Computed values

Q: What does HSE06 give for AgZnAlTe3 (Cm)?
A: The calculated band gap is 1.57 eV.

Q: What does r²SCAN give for rhombohedral Pt4Cu3 (No. 166)?
A: The magnetic moment is 0.00 μB per atom.

Task: estimate the r²SCAN result for hexagonal NdMn6Ge6 (No. 191) (remark: 4f levels left out).
Answer: calculated band gap 0.00 eV

Q: What does r²SCAN give for Ti2AuN (P63/mmc)?
A: The volume is 13.3 Å³ per atom.

Task: estimate the r²SCAN result for a (21-31) slab of rhombohedral La2Pd6B (No. 166).
Answer: work function 3.90 eV

Q: What does r2SCANh give for hexagonal ErB3C3 (No. 189) (remark: 4f levels left out)?
A: The calculated band gap is 0.90 eV.

Task: estimate the r2SCAN+rVV10 result for monoclinic CuAlF6 (No. 14).
Answer: formation energy -2.79 eV per atom

Task: estimate the r²SCAN result for TiHg2 (I4/mmm).
Answer: largest atomic moment 1.14 μB, magnetisation 0.00 T, size of the spin polarisation at Fermi level 0.00 % and lead of parallel spins over the best other order -4 meV per magnetic atom

Task: estimate the r²SCAN result for ScCuSi (Pnma).
Answer: mean energy of a set of vacancies 1.86 eV

Q: What does r²SCAN give for Ni4B3 (C2/c) (slab: large)?
A: The adsorption energy of H by r2SCAN is -0.48 eV.

Experimentally, Cs3GeTe3 (C2/c) has a volume of 43.44 Å³/atom (diffraction).
Task: estimate the r2SCAN+rVV10 result for Cs3GeTe3 (C2/c) (no spin).
Answer: volume 43.5 Å³ per atom

Q: What does r²SCAN give for the neutral In vacancy (V_In) in orthorhombic CsInH4 (No. 62) (μ_In at the In-rich limit)?
A: The formation energy is 1.17 eV.

Task: estimate the r²SCAN result for monoclinic ScHf8TiN12 (No. 12).
Answer: volume 12.2 Å³ per atom

Task: estimate the r²SCAN result for a (10-10) slab of hexagonal Ti3N (No. 194).
Answer: surface energy 2.12 J/m²

Q: What does r2SCAN+D3 give for a (0001) slab of trigonal VSb2I2 (No. 164)?
A: The surface energy is 0.13 J/m².

Q: What does LDA give for a (111) slab of tetragonal V3RuSi8 (No. 123)?
A: The surface energy is 2.38 J/m².

Task: estimate the r²SCAN result for a (10-14) slab of rhombohedral Cu7NiO4 (No. 166) (remark: may be polar).
Answer: surface energy 0.99 J/m²

Q: What does r²SCAN give for orthorhombic CaOsO3 (No. 62) (non-spin-polarized)?
A: The formation energy is -1.93 eV per atom.

Q: What does r2SCAN, harmonic give for orthorhombic K3NaLa4O8 (No. 25)?
A: The lowest optical phonon at Γ (negative if imaginary) by r2SCAN is 31 cm⁻¹, the highest phonon at Γ without the LO shift by r2SCAN is 471 cm⁻¹, the lowest phonon among the waves that double the cell (negative if imaginary) by r2SCAN is 15 cm⁻¹, the most imaginary phonon (negative, or 0 if there is none) by r2SCAN is 0 cm⁻¹, the top of the phonon spectrum by r2SCAN is 495 cm⁻¹ and the mean phonon frequency by r2SCAN is 215 cm⁻¹.

Q: What does r2SCAN+U+rVV10 give for triclinic NaCa6MnW8O32 (No. 1) (remark: the magnetic order is undecided)?
A: The largest atomic moment is 3.43 μB, the magnetisation is 0.08 T and the lead of parallel spins over the best other order is 0.0 meV per magnetic atom.

Q: What does r²SCAN give for tetragonal UMgPt6 (No. 123)?
A: The volume is 16.4 Å³ per atom.

Task: estimate the r2SCAN+rVV10 result for orthorhombic ordered La2Te1.5S1.5 (No. 26).
Answer: bulk modulus 62 GPa

Task: estimate the r2SCAN+U+rVV10 result for monoclinic Cs2Y2Ti3O10 (No. 14).
Answer: shear modulus 49 GPa and Young's modulus 123 GPa

Task: estimate the HSE06 result for tetragonal In4GaSbAs4 (No. 82).
Answer: calculated band gap 0.41 eV

Task: estimate the r²SCAN result for Mo2NiRu (Pmmn).
Answer: density 10.64 g/cm³, energy above competing phases 33 meV/atom, cohesive energy 5.55 eV/atom and states at Fermi level 0.68 per eV per atom

Task: estimate the r2SCAN+rVV10 result for orthorhombic Mg2SnSe4 (No. 65).
Answer: formation energy -1.03 eV per atom

Task: estimate the r²SCAN result for a (112) slab of tetragonal V3WRe5Al (No. 139).
Answer: surface energy 3.76 J/m²

Task: estimate the HSE06 result for orthorhombic Ba9Bi2Te6 (No. 63).
Answer: calculated band gap 1.23 eV

Q: What does r2SCAN+U+rVV10 give for a (10-1) slab of triclinic VO[BO2F(OH)] (No. 2)?
A: The surface energy is 0.20 J/m².

Task: estimate the r²SCAN result for YTiAl (I4/mmm).
Answer: calculated band gap 0.00 eV

Task: estimate the r²SCAN result for rhombohedral NbMoNi3Si (No. 160).
Answer: magnetic moment 0.27 μB per atom

Task: estimate the r²SCAN result for beta-SO3 (P21/c).
Answer: shear modulus 6 GPa and Young's modulus 15 GPa